formula  space group  functional  atomic volume [Å³/atom]  lab value
TlPbSe2  Cmmm  r2SCAN  29  -
NH4SnCl3  Pnma  r²SCAN+rVV10  16  -
LaB2C6  Pmmm  r2SCAN  11  -
wurtzite LiF  P63mc  PBE0  10  LiF (Fm-3m): volume 8.17 Å³/atom (diffraction)
WI2F6  Cmmm  optB86b-vdW  21  -
Ni2TlTe2  I4/mmm  r²SCAN+rVV10  23  -
tantalum digermanide  Pnma  r²SCAN+rVV10  17  TaGe2 (P6222): volume 15.79 Å³/atom (diffraction)
half-Heusler LiZnAs  F-43m  HSE06  17  -